[DFT-HSE06] Nb3Cr [P4/mmm]: lowest zone-center optical phonon frequency (negative if imaginary) = 121.3 cm^-1
[DFT-HSE06] NiSb2 [Pnnm]: density of states within about 0.2 eV of the Fermi energy = 0.344 states/eV per atom
[DFT (LDA)] trigonal CdPbSeTe [P3m1]: mean atomic volume = 31.1 Å3/atom
[DFT-PBEsol] tetragonal Ti2TaNi [P4/mmm] (remark: doubtful: it relaxed to a cell whose proportions differ from the given one's by over 8%; without LO-TO splitting): maximum zone-center phonon frequency (no LO-TO splitting) = 263 cm^-1
[DFT-PBEsol] tetragonal TaSiAs [P4/nmm]: mean atomic volume = 15.8 Å3/atom [lab value: volume = 16.03 Å³/atom (diffraction)]
[MACE-MPA-0 (machine-learned potential)] Sn2SiGeSe6 [R3]: Hill shear modulus = 14.42 GPa, Young's modulus E in the Hill approximation = 39.28 GPa, highest Γ-point phonon frequency of the simulation cell = 227.3 cm^-1, enthalpy of mixing ΔH_mix from the R-3 end members SnGeSe3 and SnSiSe3 = 6.396 meV/atom, polycrystalline Poisson's ratio ν (Hill average) = 0.361, vL (polycrystal) = 3.546 km s⁻¹
[DFT-r2SCAN] rhombohedral CdZn2In2O6 [R3m], under 5 GPa pressure (remark: without LO-TO splitting): maximum zone-center phonon frequency (no LO-TO splitting) = 709 cm^-1
[PET-MAD-S 1.6 (machine-learned potential)] trigonal GaAl3As3Sb [P3m1]: mean atomic volume = 24.5 Å3/atom